First-principles data

Pd3Ge4 [C2/m]
functional: MACE-MPA-0 (machine-learned potential)
formation enthalpy: -0.3 eV per atom

ruthenium tetraoxide (RuO4) [C2/c, no. 15], -1% biaxial strain in the (100) plane
functional: GW (G0W0 from r2SCAN)
calculated band gap E_g: 4.8 eV

gamma-brass In4Au9, +1.5% biaxial strain in the (001) plane
functional: r²SCAN
atomic volume: 19 Å3/atom
experimental value: unstrained In4Au9 (P-43m): volume 18.34 Å³/atom (diffraction)

PdOsSc2 [P4/mmm, no. 123]
functional: PBEsol
average DOS within approximately ±0.2 eV of the Fermi level: 0.313 states/eV per atom
arithmetic mean of the Voigt and Reuss shear moduli: 66.58 GPa
Young's modulus (Voigt–Reuss–Hill average): 173.9 GPa
elastic constant C11: 254.1 GPa
elastic constant C12: 99.86 GPa
elastic constant C13: 105.5 GPa

Hf6P2As [P-62m]
functional: PET-OMat-S (machine-learned potential)
arithmetic mean of the Voigt and Reuss shear moduli: 65.32 GPa
Young's modulus (Voigt–Reuss–Hill average): 170.3 GPa
elastic constant C11: 221.1 GPa
elastic constant C12: 100.6 GPa
elastic constant C13: 112.3 GPa
elastic constant C33: 208.9 GPa

Hf3PdCoAuAl3 [P-6]
functional: PET-OMat-S (machine-learned potential)
incompressibility: 133 GPa

ordered KAlS1.5Te0.5 [C2, no. 5]
functional: PBEsol
static dielectric constant: 9

cubic monocalcium silicate perovskite, -2.25% biaxial strain in the (001) plane, other dimensions held
functional: HSE06
effective mass of electrons: 0.40 m_0

D022 Ni3Nb
functional: HSE06
average DOS within approximately ±0.2 eV of the Fermi level: 0.271 states/eV per atom
average band velocity magnitude at E_F: 6.234 10⁵ m/s

PtIr [I4_1/amd, no. 141]
functional: PBEsol
atomic volume: 15 Å3/atom

AgNiMg2 [Fm-3m, no. 225]
functional: r2SCAN-L
average DOS within approximately ±0.2 eV of the Fermi level: 0.439 states/eV per atom
average band velocity magnitude at E_F: 7.770 10⁵ m/s

Sn6SSe4Te [P3m1]
functional: PET-OMat-S (machine-learned potential)
arithmetic mean of the Voigt and Reuss shear moduli: 11.84 GPa
Young's modulus (Voigt–Reuss–Hill average): 31.62 GPa
elastic constant C11: 66.71 GPa
elastic constant C12: 21.85 GPa
elastic constant C13: 25.20 GPa
elastic constant C33: 31.27 GPa

Bi2BaN2 [I4/mmm, no. 139]
functional: PBEsol
atomic volume: 22 Å3/atom

Cd2MgSe3 [P3m1, no. 156]
functional: PBEsol+D3
calculated band gap E_g: 1.2 eV

ordered Mo2Si0.5Ge0.5 [Pmc2_1, no. 26]
functional: MACE-MPA-0 (machine-learned potential)
atomic volume: 15 Å3/atom

Ag2CaS2 [P-3m1, no. 164], at 20 GPa
functional: GW (G0W0 from HSE06)
calculated minimum direct band gap: 2.367 eV
optical transition energy (median): 6.921 eV

FeB2 [P6/mmm]
functional: vdW-DF2
remark: doubtful: it relaxed to a cell whose proportions differ from the given one's by over 8%
atomic volume: 8 Å3/atom
experimental value: volume 8.12 Å³/atom (diffraction)

TaTiVB3 [Imm2, no. 44], on the lattice of VTiTaC3
functional: r²SCAN
average nearest-neighbour interatomic distance: 2.129 angstrom
average nearest-neighbor distance at the 6-coordinate B site: 2.165 angstrom

Zn5MgO6 [C222, no. 21]
functional: revTPSS
calculated minimum direct band gap: 1.015 eV

Ni2BaSi [Pmmn, no. 59]
functional: BLYP
average DOS within approximately ±0.2 eV of the Fermi level: 0.490 states/eV per atom

Mg2Ge3 [C2/m, no. 12]
functional: TM
remark: doubtful: it includes the strain energy of another functional's geometry
formation enthalpy: 0.0 eV per atom

Tl3Pu [Pm-3m, no. 221], +4.5% biaxial strain in the (111) plane, other dimensions held
functional: r²SCAN
calculated band gap E_g: 0.0 eV

Mn2Pd12BiSb [I4/mmm], spins ferromagnetic
functional: r²SCAN
atomic volume: 16 Å3/atom

Na2FeH4 [I4/mmm]
functional: LDA
atomic volume: 9 Å3/atom

Sn4Te3SeH4I4 [R3m, no. 160]
functional: HSE06
calculated band gap E_g: 0.6 eV

Mo2WSe6 [P-6m2, no. 187], -1.5% biaxial strain in the (0001) plane
functional: DD-r2SCANH
calculated minimum direct band gap: 2.059 eV

Ga2TeSe2 [P1], +2.4% biaxial strain in the (001) plane, other dimensions held
functional: GLLB-SC
effective mass of electrons: 0.19 m_0

VCaS3 [Pnma, no. 62]
functional: r2SCAN+rVV10
net magnetization: 0.2 μB/atom

XeC2O4F2 [C2/m, no. 12], at 0.5 GPa
functional: HSE06+D3(BJ)
atomic volume: 17 Å3/atom

IrCo2Mn3Si6 [C2/m, no. 12]
functional: LDA
remark: doubtful: it includes the strain energy of another functional's geometry
formation enthalpy: -0.6 eV per atom

W3Se4 [P63/m]
functional: vdW-DF-cx
atomic volume: 21 Å3/atom

Pd3Co2Fe2 [R3m, no. 160], +2.4% biaxial strain in the (0001) plane
functional: PBEsol
net magnetization: 1.4 μB/atom